First-principles data

formula; space group; system; experimental value; method; remark; calculated smallest direct gap [eV]
Tl2AlInSe4; I-42m; (100) surface, 8.0 Å film; -; HSE06@PBE; -; 1.721
hafnon (HfSiO4); -; (110)-oriented surface, slab thickness = 9.3 Å; -; HSE06@PBE; -; 6.292
ZrS2; Pca2_1, no. 29; -; -; optB88-vdW; -; 1.157
YTaO4(010) surface; P2/c, no. 13; slab thickness = 16.1 Å; bulk YTaO4 (C2/c): optical gap = 5.0 eV (single crystal, absorption edge from Tauc plots of polarized transmittance); PBE0@PBE; -; 7.043
ilmenite MgSnO3(0001) surface; -; slab thickness = 14.1 Å; -; DFT-PBEsol; -; 3.018
Ge2SSe; Pmc21; sheet, 1 layer; bulk Ge2SSe (alloy, Pnma): smallest direct gap = 1.38 eV (polarised absorption and photoreflectance); GLLB-SC; -; 2.202
BiSi2NbO8(100) surface; I-4m2, no. 119; slab thickness = 3.4 Å; -; PBE0@PBE; -; 3.801
ScHO2; Cmc21; -; -; GLLB-SC; -; 7.735
Hg3B2O6; R-3c, no. 167; -; -; PBE+D3(BJ); -; 2.515
LaY2LuO6(11-20) surface; P3m1, no. 156; slab thickness = 7.4 Å; -; DFT-PBEsol; -; 2.901
Al2PSb; R3m; (11-20) surface, 4.1 Å film; -; HSE06@PBE; -; 2.603
ScSbSe2Te; R3m, no. 160; -; -; AM05; -; 0.656
ordered AlP0.5As0.5(11-20) surface; R3m, no. 160; slab thickness = 5.9 Å; -; HSE06@PBE; -; 0.964
W2MoS5Se; Cm, no. 8; -; -; HSE06@PBE; -; 2.052
KO3Cl phase II(11-20) surface; R3m, no. 160; slab thickness = 11.4 Å; bulk KO3Cl (P21/m): band gap = 8.0 eV (reflection and photoemission yield spectra); HSE06@PBE; -; 6.974
ordered NbAs0.5P0.5(010) surface; Imm2, no. 44; slab thickness = 3.4 Å; -; DFT (LDA); doubtful: the gap is so narrow that the bands may be crossed or inverted; 0.068
SnO2; P6_3mc, no. 186; atomically thin sheet, 1-layer slab; bulk SnO2 (rutile, P42/mnm): band gap = 3.59 eV (direct forbidden); HSE06@PBE; -; 4.973
Nb3Br8; R-3m, no. 166; atomically thin sheet, 2-layer stack; bulk Nb3Br8 (layer-dimerized low-temperature phase, R-3m): optical gap = 0.37 eV (single crystal, FTIR transmission spectroscopy); HSE06@PBE; -; 0.323
GaB2N3(100) surface; Imm2, no. 44; slab thickness = 6.8 Å; -; HSE06@PBE; -; 3.563
ordered MoSe0.5S1.5; Cm, no. 8; -; -; DFT (LDA); -; 1.470
3R-MoS2; -; atomically thin sheet, 2-layer stack; -; DFT-HSE06; doubtful: the step to a band edge, which was taken from another method's bands, may not hold here; 2.326
GaS; R-3m, no. 166; atomically thin sheet, 1-layer slab; GaS (3-layer polytype, R-3m): band gap = 2.55 eV (film, room-temperature photoluminescence); DFT-HSE06; -; 3.618
TiSnO4; Cmmm; -; -; DFT-PBE; -; 1.650
zinc-blende GaP; F-43m; -; smallest direct gap = 2.9 eV (extrapolated to 0 K, photoconductivity); WC; -; 1.519